Task: estimate the PBE+D3(BJ) result for NbWS3Te (No. 25) (+1.6% [001] uniaxial strain).
Answer: cell volume per atom 19.7 Å³/atom

Task: estimate the PET-OMAD-S (machine-learned potential) result for ScInN2 (No. 141).
Answer: lowest ω_opt(Γ) (< 0 if imaginary) 144.0 cm⁻¹

Task: estimate the LAK result for PdPtNi6 (No. 123).
Answer: magnetic moment 0.73 μB per atom

Task: estimate the PET-OMat-S (machine-learned potential) result for Sc8AlInN10 (No. 83) (+1.5% shear, axes [110] and [001]).
Answer: E_strained − E_unstrained 1.205 meV per atom and shear stress 2.262 GPa

Task: estimate the WC result for simple cubic Sn.
Answer: mean carrier speed at the Fermi energy 13.42 10⁵ m/s

Q: What does MACE-MPA-0 (machine-learned potential) give for WRu2Co (No. 123)?
A: The lowest ω_opt(Γ) (< 0 if imaginary) is 123.8 cm⁻¹.

Q: What does DFT (PBE) give for NbMoN2 (No. 164)?
A: The C13 is 186.7 GPa, the C33 is 758.5 GPa, the C44 is 256.5 GPa, the Voigt-Reuss-Hill Poisson ratio ν_VRH is 0.239, the aggregate compressional wave velocity VP is 8.374 km/s and the shear sound speed (polycrystalline) is 4.907 km/s.

Task: estimate the PW91 result for HfTi2VSi4 (No. 25).
Answer: mean density of states in a window of roughly ±0.2 eV centred on EF 0.549 states/eV per atom

Task: estimate the DFT (PBE) result for InGaAl2O6 (R3) (-0.5% biaxial strain in the (0001) plane).
Answer: harmonic mean of the directional hole effective masses 1.758 mₑ, E_strained − E_unstrained 0.835 meV per atom and average in-plane stress (tensile positive) -2.345 GPa

Task: estimate the rev-vdW-DF2 result for SnReS2Te2 (P3m1).
Answer: mean density of states in a window of roughly ±0.2 eV centred on EF 0.751 states/eV per atom

Task: estimate the PBE+D3(BJ) result for La2O3 (No. 62) (remark: doubtful: it includes the strain energy of another functional's geometry).
Answer: ΔE (vs. Ia-3 phase) 69.37 meV per atom

Q: What does DFT (PBEsol) give for MoGeSi (No. 107) ((001) in-plane biaxial strain of +3%)?
A: The cell volume per atom is 14.8 Å³/atom.

Task: estimate the PBE+U result for K6TiCr2F18 (No. 150).
Answer: formation energy per atom -3.18 eV per atom

Q: What does HSE06@PBE give for Cs2RbTaO8 (No. 121)?
A: The calculated energy gap is 5.90 eV.

Q: What does MACE-MPA-0+D3(BJ) (machine-learned potential) give for HfGeSi2O8 (I-4m2) (-1.6% biaxial strain in the (001) plane)?
A: The cell volume per atom is 9.9 Å³/atom.

Q: What does MACE-MPA-0+D3(BJ) (machine-learned potential) give for KNbO3 (Amm2)?
A: The cell volume per atom is 13.4 Å³/atom.
Measurements on KNbO3 (Amm2) find a volume of 12.94 Å³/atom (diffraction).

Task: estimate the LDA (VWN) result for LaYAlScO6 (No. 146).
Answer: effective mass of electrons 0.63 mₑ

Q: What does r2SCAN meta-GGA give for Ba2Sb2O5 (P21/c) (+1% biaxial strain in the (001) plane)?
A: The effective mass of electrons is 0.56 mₑ.

Task: estimate the MACE-MPA-0 (machine-learned potential) result for Cd2AlNbS6 (No. 146).
Answer: C11 106.6 GPa, C12 61.05 GPa, C13 36.18 GPa, C33 80.41 GPa and C44 2.85 GPa

Task: estimate the DFT (PBE) result for a 2D slab of GeI2 (in the SnI2 lattice).
Answer: ionization potential 6.31 eV

Q: What does HSE06 hybrid DFT give for spinel NiCr2O4 (No. 227)?
A: The largest single-site spin moment (m_max) is 2.435 μB.
Experimentally, NiCr2O4 (Fddd) has an ordered moment of 1.83 μB (for Ni, 2 K, neutron powder diffraction).

Q: What does DFT (PBEsol) give for SnSi3C2Ge2 (No. 6) ((010) in-plane biaxial strain of -1.6%)?
A: The mean density of states in a window of roughly ±0.2 eV centred on EF is 0.058 states/eV per atom, the E_strained − E_unstrained is 7.040 meV per atom and the average in-plane stress (tensile positive) is -4.279 GPa.

Q: What does DFT (PBE) give for Ta2NbMoCo8 (No. 156) ((0001) in-plane biaxial strain of +0.8%)?
A: The calculated energy gap is 0.00 eV.

Task: estimate the MACE-MPA-0 (machine-learned potential) result for B2 MgAu (Pm-3m).
Answer: cell volume per atom 18.0 Å³/atom
In experiments on it, the volume is 17.31 Å³/atom (diffraction).